First-principles data

PET-OMAD-S+D3(BJ) (machine-learned potential) gives a two-dimensional crystal of ε-GaSe (4 monolayers) a cleaving energy of 0.5 J m-2.
LAK predicts that a neutral native N interstitial (N$_{\mathrm{i}}$) in MgGeN$_2$ (R3m) (pure-element reservoirs, 28-atom supercell) (remark: doubtful: it includes the strain energy of another functional's geometry) has an E$_f$ of 3.2 eV.
DFT-PBEsol predicts that ordered WGe$_{0.5}$Si$_{1.5}$ (Amm2) has a density of states N(E) averaged over approximately E$_F$ ± 0.4 eV of 0.172 states/eV per atom.
DFT-PBE predicts that As-site Sb (SbAs) in TaNbAsP (Imm2) (substitution level 1/9) has a density of states N(E) averaged over approximately E$_F$ ± 0.4 eV of 0.243 states/eV per atom.
DFT-PBE predicts that IrSn$_2$ (Fm$\bar{3}$m) has a density of states N(E) averaged over approximately E$_F$ ± 0.4 eV of 0.412 states/eV per atom.
DFT-PBEsol predicts that Ga substituting for Si in 2H-SiC (P63mc) (5.56% Ga) (remark: doubtful) has an average distance from the dopant site to its 4 nearest neighbors of 2.020 Å.
DFT-PBEsol predicts that the (100) face of HfNF (Pmn2$_1$) (film 6.6 angstroms in thickness) has a CBM depth below vacuum of 2.8 eV.
DFT (r2SCAN) gives ordered Ru$_2$As$_{0.5}$P$_{0.5}$ (P4mm) a density of states N(E) averaged over approximately E$_F$ ± 0.4 eV of 0.968 states/eV per atom.
DFT-PBEsol gives ordered SnAs$_{0.75}$P$_{0.25}$ (Pm$\bar{3}$m) a bulk modulus B$_0$ of 76 GPa.
DFT-PBEsol predicts that Al2InAs2Sb (I-4m2) has a calculated density of 4.567 g/cm³, a mean nearest-neighbor separation of 2.543 Å, an average distance d$_{avg}$ from In to the 4 nearest atoms of 2.632 Å and an average distance d$_{avg}$ from Al to the 4 nearest atoms of 2.569 Å.
DFT (r2SCAN) predicts that geikielite (MgTiO3) (R-3) has a ΔH$_f$ of -3.3 eV atom⁻¹. Experiment gives it a formation enthalpy of -1570 kJ/mol (298 K, Kubaschewski's thermochemical tables).
DFT (LDA) predicts that Cd$_3$HgZn$_4$Se$_8$ (R3m) has an electron band mass of 0.05 m0.
SevenNet-l3i5 (machine-learned potential) predicts that a neutral native S interstitial (S$_{\mathrm{i}}$) in KCrP$_2$S$_7$ (C2) (pure-element reservoirs, 33-atom supercell) has an E$_f$ of 0.6 eV.
DFT (r2SCAN) gives a neutral N-site vacancy (VN) (site 2 of 4) in Hf$_2$Zr$_3$CN$_4$ (Cm) (30-atom supercell) a density of states N(E) averaged over approximately E$_F$ ± 0.4 eV of 0.286 states/eV per atom.
DFT (LDA) predicts that spinel CuCr$_2$Se$_4$ has a density of states N(E) averaged over approximately E$_F$ ± 0.4 eV of 0.377 states/eV per atom, a spin polarization ratio near the Fermi energy of 63.47 % and a maximum spin magnetic moment on a single atom of 2.482 Bohr magnetons. In the lab, it shows an ordered moment of 2.81 μB (for Cr, neutron diffraction).
SevenNet-0+D3(BJ) (machine-learned potential) predicts that GeAsSe (Pnna) (remark: doubtful: it relaxed to a cell whose proportions differ from the given one's by over 8%) has a ΔH$_f$ of -0.2 eV atom⁻¹.
r²SCAN+rVV10 gives the (100) face of W$_2$Ga$_5$ (P4/mbm) (film 4.5 angstroms in thickness) (remark: doubtful: it includes the strain energy of another functional's geometry) a surface energy per unit area of 1.7 J m-2.
SevenNet-l3i5 (machine-learned potential) predicts that the (010) face of ZrTa (Cmmm) (film 14.3 angstroms in thickness) has a surface energy per unit area of 1.1 J m-2.
SevenNet-l3i5 (machine-learned potential) predicts that a neutral F interstitial in InAlO3 (R3c) (40-atom cell, from the pure elements) has an E$_f$ of 0.9 eV.
DFT-PBE predicts that the (100) face of VCoNiSi$_6$ (I4mm) (film 7.2 angstroms in thickness) has a density of states N(E) averaged over approximately E$_F$ ± 0.2 eV of 0.474 states/eV per atom.
DFT-PBE predicts that F-site O (OF) in Sc$_2$H$_3$F$_3$ (R32) (substitution level 1/12) has an average distance from the dopant site to its 2 nearest neighbors of 1.873 Å and a ΔV$_{atom}$/V$_{atom}$ of -6.130 %.
DFT-PBE gives the (100) face of LiAg$_3$Cl$_4$ (C2/m) (film 12.8 angstroms in thickness) a CBM depth below vacuum of 4.3 eV.
PBE+D3 predicts that a two-dimensional crystal of ordered InSe$_{0.5}$S$_{0.5}$ (R3m) (2 monolayers) has an electron band mass of 0.19 m0.
PET-OMAD-S (machine-learned potential) gives the (100) surface of ZrAgZnC2 (I-4m2) (6.1 Å film) a surface energy per unit area of 0.9 J m-2.